Q: What does HSE give for tetragonal Ba1 Ge3 Pd1 [I4mm] (-3% strain applied along the [110] axis) (remark: without LO-TO splitting)?
A: The maximum zone-center phonon frequency (no LO-TO splitting) is 198 cm⁻¹.

Q: What does r²SCAN give for monoclinic I6 La1 Rb3 [C2/m] (remark: doubtful)?
A: The harmonic mean of the directional hole effective masses is 6.676 m₀.

Task: estimate the optB88-vdW result for rhombohedral Au1 Sn2 [R-3m].
Answer: softest optical mode frequency at q = 0 (negative if unstable) 82.90 cm⁻¹

Q: What does GGA-PBEsol give for tetragonal Al2 Ga1 Zr1 [I4/mmm] (pressure: 5 GPa)?
A: The mean atomic volume is 16.5 Å³/atom.

Q: What does SCAN give for Pb6S5Te [C2/m]?
A: The theoretical lowest direct bandgap is 0.669 eV.

Q: What does HSE give for monoclinic Cd2 I6 Li1 Na1 [Cm]?
A: The theoretical lowest direct bandgap is 3.305 eV.

Q: What does PET-OMAD-S (machine-learned potential) give for Hg2Zn3S3Te2 [R3m]?
A: The K0 is 54 GPa.

Task: estimate the r²SCAN-L result for Ti2Ni3 [C2/m].
Answer: mean atomic volume 12.7 Å³/atom

Task: estimate the r²SCAN+D3(BJ)-ATM result for orthorhombic Ag1 Cs4 Cu3 [Pmm2] ((001)-plane biaxial strain: +2%, cell clamped out of plane).
Answer: strain energy 2.964 meV atom⁻¹ and average in-plane stress (tensile positive) 0.595 GPa

Q: What does r²SCAN give for ZnHgO2 [C2/c] (remark: doubtful)?
A: The mean clamped-ion dielectric constant is 6.133 and the static refractive index n(0) averaged over directions is 2.477.

Task: estimate the LDA result for trigonal Ag2 As2 La1 Sr1 [P-3m1].
Answer: DOS within ~0.2 eV of EF 0.395 states/eV per atom

Task: estimate the r²SCAN result for In2CuO4 [P4/ncc] (remark: not the ground state).
Answer: crystal density 7.042 g/cc, average distance from each atom to its closest neighbor 1.995 Å, unit-cell parameter a 7.663 Å, c-axis lattice parameter 5.738 Å and avg. NN distance at the In site (4 neighbors) 2.180 Å

Task: estimate the LDA result for cubic C4 Hf3 Nb1 [Pm-3m].
Answer: mean atomic volume 11.7 Å³/atom

Task: estimate the DSH result for MgHgSi2P4 [I-4].
Answer: theoretical E_gap 2.24 eV

Task: estimate the r²SCAN+D4 result for tetragonal Ca2 O1 Te1 [P4/nmm].
Answer: low-frequency dielectric constant 13.0

Q: What does GGA-PBEsol give for delafossite LaCuO2 [R-3m]?
A: The mean atomic volume is 17.7 Å³/atom.
Experimentally, it has a volume of 18.10 Å³/atom (diffraction).

Q: What does B1WC give for orthorhombic Si2N2O (disilicon dinitride oxide) [Cmc21]?
A: The theoretical lowest direct bandgap is 6.503 eV.

Q: What does SCAN+rVV10 give for monoclinic Al2 In1 P3 [Cc]?
A: The mean atomic volume is 21.8 Å³/atom.

Q: What does PBE0+SOC give for BeCd3STe3 [P3m1]?
A: The theoretical lowest direct bandgap is 1.600 eV.

Task: estimate the r²SCAN result for trigonal H6 In1 Li1 Ru1 [P312].
Answer: theoretical lowest direct bandgap 2.289 eV

Q: What does GGA-PBEsol give for cubic Ba1 H6 Os1 Sr1 [F-43m]?
A: The mean clamped-ion dielectric constant is 4.552, the static refractive index n(0) averaged over directions is 2.134 and the linear birefringence (e-ray index minus o-ray index) is 0.000.

Q: What does r²SCAN+D3(BJ) give for monoclinic C2 Nb4 S1 Se1 Te2 [Cm]?
A: The mean atomic volume is 18.0 Å³/atom.

Task: estimate the PET-OMat-S (machine-learned potential) result for monoclinic Cu4 Mg1 Mn1 S8 Si2 [Pm].
Answer: K0 76 GPa

Task: estimate the GGA-PBEsol result for orthorhombic Ca2 S1 Te2 Zn1 [Immm].
Answer: K0 47 GPa

Task: estimate the GGA-PBEsol result for tetragonal Ag1 Cu1 In1 Te4 Tl1 [I-4].
Answer: C44 22.17 GPa, Hill-averaged Poisson ratio 0.346, polycrystalline longitudinal sound velocity 3.177 km s⁻¹, polycrystalline shear wave velocity 1.542 km s⁻¹ and ΘD (elastic) 162.8 K

Q: What does GGA-PBEsol give for rhombohedral Li1 S1 Se1 Y1 [R3m]?
A: The softest optical mode frequency at q = 0 (negative if unstable) is 136.5 cm⁻¹, the mean clamped-ion dielectric constant is 6.730, the static refractive index n(0) averaged over directions is 2.594 and the linear birefringence (e-ray index minus o-ray index) is -0.243.

Task: estimate the PET-MAD-S 1.6 (machine-learned potential) result for BeZn5S4Te2 [Cm].
Answer: K0 66 GPa

Q: What does r²SCAN give for triclinic Ga2 Mn1 S2 Se2 [P1] (remark: without LO-TO splitting)?
A: The maximum zone-center phonon frequency (no LO-TO splitting) is 342 cm⁻¹.

Task: estimate the GGA-PBEsol result for cubic Nb1 Rh1 Si1 [F-43m].
Answer: K0 203 GPa

Q: What does HSE give for orthorhombic ordered Hf0.5Ti0.5Ir [Imma]?
A: The K0 is 226 GPa.

Q: What does r²SCAN give for trigonal Cd2 Se1 Te3 Zn2 [P3m1]?
A: The softest optical mode frequency at q = 0 (negative if unstable) is 26.64 cm⁻¹.

Q: What does HSE give for Ba2MgS2Br2 [I4/mmm]?
A: The theoretical lowest direct bandgap is 3.824 eV.